| formula | symmetry | case | theory | remark | result | experiment |
|---|---|---|---|---|---|---|
| AlCo2Mo | Fm-3m, #225 | (110) facet, 6.2 Å thick film | GGA-PBEsol | - | net magnetic moment μ 0.08 μB per atom | - |
| Na3Sr3Sb2Bi | P-62m, #189 | - | PET-OMat-S (machine-learned potential) | - | second-order elastic constant C44 22.16 GPa; VRH Poisson's ratio 0.243; longitudinal wave speed c_L in a polycrystal 3.369 km s⁻¹; v_t (polycrystal) 1.962 km s⁻¹; θ_D from the mean sound velocity 202.1 K | - |
| strontium orthostannate | P42/ncm, #138 | point defect Mg_Sr, 1 in every 8 substituted | CAM-B3LYP | - | calculated largest gap near E_F 7.477 eV; calculated energy gap between occupied and unoccupied states 7.477 eV | undoped Sr2SnO4 (Cmce): optical gap 4.6 eV (roughly, at an unstated temperature, by optical absorption) |
| Ga2ZnSe3Te | C2, #5 | - | LDA | - | electron band mass 0.12 m_e | - |
| Ti2RuNi2Al5 | P4/mmm | (110) surface, 8.2 Å film | r²SCAN | - | density of electronic states g(E) within roughly 0.2 eV on either side of the Fermi level 0.581 states/eV per atom | - |
| Pd2Co5Fe3 | P3m1, #156 | - | GGA-PBEsol | - | density of electronic states g(E) within roughly 0.4 eV on either side of the Fermi level 1.261 states/eV per atom; spin polarization ratio near the Fermi energy -44.74 %; largest local magnetic moment (spin contribution) 2.665 Bohr magnetons | - |
| RuRe3 | Imm2, #44 | (100) facet, 6.8 Å thick film | GGA-PBEsol | - | surface energy σ 3.74 J m-2 | - |
| ZnPdYb | - | thin film exposing the (001) face, approx. thickness 8 Å, Ce instead of the outermost Yb | LDA+SOC | 4f moments left out | largest local magnetic moment (spin contribution) 0.815 Bohr magnetons; maximum magnitude of the site-projected orbital moment 1.186 Bohr magnetons | - |
| AgPdY2 | P4/mmm, #123 | (110) facet, 5.0 Å thick film | HISS | - | WF 3.01 eV | - |
| AcCsSSe | R3m, #160 | (11-20) facet, 8.9 Å thick film | HSE | - | mean nearest-neighbour (NN) spacing 3.034 Å; separation of the film's two opposite outermost atomic planes 7.415 Å; minimum nearest-neighbour distance 2.801 Å | - |
| Sn5S6 | C2/m | - | r2SCAN+rVV10 | doubtful: the gap is so narrow that the bands may be inverted | hole effective mass (harmonic mean over directions) 0.356 m_e | - |
| La4N2O3 | C2/m | - | SevenNet-0+D3(BJ) (machine-learned potential) | - | Voigt–Reuss–Hill shear modulus 28.81 GPa; modulus of elasticity (Hill average) 77.29 GPa; VRH Poisson's ratio 0.341; longitudinal wave speed c_L in a polycrystal 4.420 km s⁻¹; v_t (polycrystal) 2.170 km s⁻¹; θ_D from the mean sound velocity 271.7 K | - |
| InMg7 | Fm-3m, #225 | point defect Pb_In, 1 in every 8 substituted | HSEsol | - | density of electronic states g(E) within roughly 0.4 eV on either side of the Fermi level 0.358 states/eV per atom | - |
| AgMgSr2 | P4/mmm, #123 | - | GGA-PBEsol | - | minimum optical phonon frequency ω_min at the Γ point (imaginary modes negative) 71.76 cm^-1 | - |
| VFrTe2 | C2/c, #15 | - | r²SCAN | - | atomic volume 43.0 Å³/atom | - |
| CrRb2CsF6 | Fm-3m, #225 | - | GGA-PBEsol | - | atomic volume 19.8 Å³/atom | - |
| Sc2HfIn | P4/mmm | - | r²SCAN | - | calculated electronic band gap 0.00 eV | - |
| Sc4C2SbP | P-6m2, #187 | point defect Sn_Sb, 1 in every 4 substituted | r2SCAN+SOC | - | density of electronic states g(E) within roughly 0.4 eV on either side of the Fermi level 0.208 states/eV per atom | - |
| MgCaK2As2 | P-4m2, #115 | point defect Sn_As, 1 in every 8 substituted | LDA | - | total spin magnetic moment of the cell 1 Bohr magnetons; largest local magnetic moment (spin contribution) 0.181 Bohr magnetons | - |
| PbSi5Ge6 | P3m1, #156 | point defect As_Ge (site 2 of 6), 1 in every 18 substituted | r²SCAN | - | density of electronic states g(E) within roughly 0.4 eV on either side of the Fermi level 0.189 states/eV per atom | - |
| ZnMgS2 | I-42d, #122 | (110) facet, 9.8 Å thick film | r2SCAN+D4 | - | EA 2.97 eV | - |
| PtHf2S6 | P-3m1, #164 | point defect Hf_Pt^0, 36-atom supercell, referenced to the pure elements | OFR2 | doubtful: it includes the strain energy of another functional's geometry | formation energy -2.85 eV | - |
| PtHf6P2 | P-62m, #189 | - | MACE-MPA-0 (machine-learned potential) | - | second-order elastic constant C44 86.38 GPa; VRH Poisson's ratio 0.320; longitudinal wave speed c_L in a polycrystal 4.216 km s⁻¹; v_t (polycrystal) 2.169 km s⁻¹; θ_D from the mean sound velocity 273.0 K | - |
| Pd3Zr3Mg2 | P63/mcm, #193 | point defect Mg_Zr^0, periodic cell with 32 atoms | r²SCAN | - | density of electronic states g(E) within roughly 0.4 eV on either side of the Fermi level 0.702 states/eV per atom | - |
| Ba2TbSbO6 | Fm-3m | Gd substituting for Tb, 1 in 4 | TASK | - | calculated largest gap near E_F 3.952 eV; calculated energy gap between occupied and unoccupied states 1.052 eV | - |
| AlCuY | P-62m, #189 | point defect V_Cu^0 (next to 3 Al and 6 Y), periodic cell with 27 atoms | LDA | - | density of electronic states g(E) within roughly 0.4 eV on either side of the Fermi level 0.620 states/eV per atom | - |
| Cu2SrAs2 | P4/nmm, #129 | (100) facet, 10.6 Å thick film | HSE12s | - | density of electronic states g(E) within roughly 0.2 eV on either side of the Fermi level 0.274 states/eV per atom | - |
| GeSi5 | P2/c, #13 | (010) facet, 10.9 Å thick hydrogen-passivated film | r2SCAN+rVV10 | doubtful: the cell's symmetry or starting geometry may have kept it from a lower structure | γ (relative to bulk and molecular H2) 0.684 J m-2 | - |
| MgGeF4 | P1, #1 | two-dimensional crystal, 1L nanosheet | HSE | - | EA 1.16 eV | - |
| AgRb2Br3 | Pnma, #62 | point defect Hg_Ag, 1 in every 8 substituted | HSE | doubtful: a missing or small moment may come from starting with too little spin, or none | calculated largest gap near E_F 2.034 eV; calculated energy gap between occupied and unoccupied states 0.000 eV | - |
| GaGeSb | R-3m, #166 | point defect H_i^0, periodic cell with 24 atoms | r²SCAN | - | displacement d_max of the most displaced host atom 0.799 Å | - |
| Pb8S5Se3 | P-1, #2 | - | r²SCAN | - | lattice constant a 4.278 Å; b 9.567 Å; length of lattice vector c 11.32 Å | - |